DFT results

formula  space group  method  volume [Å^3/atom]  expt.
Cs2PtCl4  P4/mmm  revPBE  42.6  Cs2PtCl4 (Cmcm): volume = 37.50 Å³/atom (diffraction)
SiGe  Pmna  Tersoff (force field)  21.3  -